When ReNa2Cl6 in R-3 (on the lattice of ReAg2Cl6) is calculated with HSE06@PBE, the maximum site-projected spin moment is 2.209 μ_B.

When Rb₂CoSe₂O₆ in C2/m, no. 12 is calculated with PBE+U, the maximum site-projected spin moment is 2.740 μ_B.

When YCr4As2 in Pnnm is calculated with DFT-PBE, the maximum site-projected spin moment is 0.000 μ_B.

When CdMnTe2 in Cmmm (+2% biaxial strain in the (100) plane) is calculated with DFT-PBEsol, the maximum site-projected spin moment is 4.440 μ_B.

When CaMnSnO₄ in Imma, no. 74 (uniaxially strained by +2% along [100]) is calculated with DFT-PBE, the maximum site-projected spin moment is 4.434 μ_B, the ΔE vs. the undeformed cell is 2.155 meV per atom and the uniaxial tensile stress (negative in compression) is 2.497 GPa.

We ran r²SCAN+D3(BJ) on VHfZrNbO8 in I-4 (at 6 GPa) and found that its maximum site-projected spin moment is 1.486 μ_B.

When TiBr3 in R-3 is calculated with vdW-DF2, the maximum site-projected spin moment is 0.918 μ_B.

When CuSb2VO6 in P21/c is calculated with DFT-r2SCAN, the maximum site-projected spin moment is 0.000 μ_B.

We ran LAK on LiFePO₄ in R3̄, no. 148 (+4.5% equibiaxial strain in (0001)) (remark: not the ground state) and found that its maximum site-projected spin moment is 3.675 μ_B. Experiment gives unstrained LiFePO4 (olivine, orthorhombic, Pnma) an ordered moment of 4.09 μB (for Fe, quoted from earlier work).

When RbCdCoF₆ in Imma, no. 74 is calculated with PBE+U, the maximum site-projected spin moment is 3.240 μ_B.

When NiAs₂O₆ in P3̄1m, no. 162 ((0001) plane strained biaxially by +2%, remaining dimensions unchanged) is calculated with PW91, the maximum site-projected spin moment is 1.642 μ_B. Measurements on unstrained NiAs2O6 (P-31m) find an ordered moment of 2.11 μB (for Ni).

When NbTi₃O₈ in C2/m, no. 12 is calculated with DFT-PBE, the maximum site-projected spin moment is 0.124 μ_B.

We ran DFT-r2SCAN on Cu₂FeSnS₄ in Fmm2, no. 42 and found that its maximum site-projected spin moment is 3.239 μ_B.

We ran DFT-r2SCAN on NaAgCoO2 in C2/m and found that its maximum site-projected spin moment is 2.510 μ_B.

When Cu4MnF7 in F-43m is calculated with PBE+U, the maximum site-projected spin moment is 4.580 μ_B.

When KRuO₄ in I4₁/a, no. 88 is calculated with AM05, the maximum site-projected spin moment is 0.469 μ_B. Experimentally, KRuO4 (I41/a) has an ordered moment of 0.57 μB (for Ru, 3.5 K, neutron powder diffraction).